First-principles data

## Li (elemental lithium) [Fm3̄m], (001) facet, t_film = 4.3 Å
GGA-PBEsol results
calculated energy gap: 0.00 eV
measured: bulk Li (bcc, Im-3m): band gap 0 eV (a metal, no gap)

## ordered Ga₀.₂₅Al₀.₇₅N [Cm]
GLLB-SC results
calculated energy gap: 5.42 eV
measured: Ga0.25Al0.75N (alloy, wurtzite, P63mc): band gap 5.25 eV (film, 300 K, deep-UV photoluminescence)

## Nb₆AsP₅ [Imm2], (010) facet, t_film = 10.1 Å
r²SCAN results
calculated energy gap: 0.00 eV

## AuAgI₂ [R3m], (112̄0) facet, t_film = 6.8 Å
PBE0@PBE results
remark: doubtful: the cells may differ in a second way, such as a distortion that only some of them made, so their differences needn't come from the stated change
calculated energy gap: 3.24 eV

## monoclinic zirconium(IV) oxide [P2₁/c]
vdW-DF-cx results
calculated energy gap: 3.59 eV
measured: band gap 5.83 eV (monoclinic, direct)

## ordered Mg₀.₅Zn₀.₅O [P3m1], (112̄0) facet, t_film = 9.9 Å
HSE06@PBE results
calculated energy gap: 3.75 eV
measured: Mg0.5Zn0.5O (alloy): band gap 4.5 eV (film, metastable solid solution)

## MnFe [Pm3̄m], (110) facet, t_film = 9.7 Å
LDA results
remark: doubtful
calculated energy gap: 0.00 eV

## Cs₄CdAsP [R3m]
HSE06@PBE results
calculated energy gap: 1.22 eV

## rhombohedral germanium(II) telluride, (112̄0) facet, t_film = 4.2 Å
HSEsol results
calculated energy gap: 0.97 eV
measured: bulk GeTe (R3m): optical gap 0.5 eV

## orthorhombic perovskite calcium titanium trioxide, (001) facet, t_film = 8.0 Å
r²SCAN results
calculated energy gap: 2.71 eV
measured: bulk CaTiO3 (perovskite, Pnma): band gap 3.5 eV (approximate)

## ordered GaSe₀.₅S₀.₅ [P3̄m1], 2D sheet, 1 layer thick
GLLB-SC results
calculated energy gap: 3.64 eV

## ordered Si₀.₅Sn₀.₅ [Imm2], (010) facet, H-passivated thin film, t = 4.2 Å
PBE+D3 results
calculated energy gap: 0.66 eV

## SrCa2F6 [Immm]
GGA-PBE results
calculated energy gap: 6.97 eV

## LaTe (lanthanum monotelluride), thin film exposing the (001) face, thickness ~10 Å, Y replacing the outermost La atoms
GGA-PBE results
calculated energy gap: 0.00 eV

## beta-CdH₂O₂
optB88-vdW results
calculated energy gap: 1.63 eV
measured: CdH2O2 (P-3m1): band gap 4.45 eV (nanostructure, 40 nm, optical absorption)

## CSi₃ [P3m1], (112̄0) facet, t_film = 8.4 Å
r²SCAN results
calculated energy gap: 0.30 eV